DFT results

1:2 ordered perovskite barium magnesium niobate, under uniaxial strain of -2.4% in the [0001] direction; PBEsol; average electron effective mass 0.69 m_e
sphalerite (zinc sulfide), -0.5% (111) biaxial strain; LDA; V/N 19 A^3/atom; vs experiment: unstrained ZnS (F-43m): volume = 19.09 Å³/atom (diffraction)
CoAg (R-3m); rSCAN; magnetization M 0.9 μB per atom
AgLu2Ge2 (P4/mbm); PET-OMat-S (machine-learned potential); c44 66.12 GPa; Voigt-Reuss-Hill Poisson ratio ν_VRH 0.233; polycrystalline longitudinal elastic wave velocity vl 3.996 km s⁻¹; speed of sound (shear waves, polycrystal) 2.357 km s⁻¹; Debye temperature derived from elastic moduli 283.3 K
scandium aluminate (R3c, no. 161); MACE-MPA-0+D3(BJ) (machine-learned potential); V/N 10 A^3/atom; vs experiment: ScAlO3 (Pnma): volume = 9.30 Å³/atom (293 K, diffraction)
manganese sulfide (I-4m2, no. 119), -1% (001) biaxial strain; HSE06; magnetization M 0.0 μB per atom
WSnTe4 (P3m1); vdW-DF-cx (remark: doubtful: it includes the strain energy of another functional's geometry); enthalpy of formation 0.1 eV/atom
PbGeO2 (P4/nmm); r2SCAN+rVV10; computed min. direct gap 1.867 eV